Simulation summary

Crystal & Space group & System & Theory & Result & lab value \\
\hline
scandium chromium boride ScCrB$_4$ & Pmmm, no. 47 & - & DFT-PBE & theoretical band gap E$_g$ 0.00 eV & - \\
AlB$_3$N$_4$ & P$\bar{4}$3m, no. 215 & +1.5% uniaxial deformation along [111] & PBEsol+D3(BJ) & strain-induced change in total energy 2.952 meV/atom; uniaxial stress (tension positive) 9.890 GPa & - \\
GeSi$_2$ & P$\bar{3}$m1, no. 164 & (0001)-plane biaxial strain: +3.6%, cell clamped out of plane & GFN1-xTB (tight binding) & lowest ω$_{opt}$(Γ) (< 0 if imaginary) 64.57 cm-1 & - \\
Zn$_2$SnGeO$_6$ & R3, no. 146 & - & HSE06@PBE & theoretical band gap E$_g$ 3.37 eV & - \\
zincblende gallium antimonide & - & - & PBEsol+D3 & VRH shear modulus G 30.67 GPa; Hill Young's modulus E$_H$ 76.73 GPa; elastic stiffness coefficient c$_{11}$ 79.86 GPa; elastic stiffness coefficient c$_{12}$ 37.04 GPa; elastic stiffness coefficient c$_{44}$ 39.03 GPa; ν (Hill average) 0.251 & shear modulus = 34.2 GPa (isotropic average of measured elastic constants), Young's modulus = 76 GPa (sphalerite), C11 = 88.34 GPa (cubic), C12 = 40.4 GPa (cubic, 298 K), C44 = 43.3 GPa (cubic, 298 K), Poisson's ratio = 0.3 (sphalerite) \\
TlBiTeSe & P4/mmm & - & SevenNet-l3i5 (machine-learned potential) & average volume per atom 31.6 Å³/atom & - \\
TaSi$_4$C$_5$ & P3m1, no. 156 & - & DFT-PBEsol & ΔH$_f$ -0.10 eV/atom & - \\
SnGe$_3$HfSiN$_8$ & Pm, no. 6 & +0.75% uniaxial deformation along [100] & PBE0@PBE & theoretical direct band gap 3.482 eV & - \\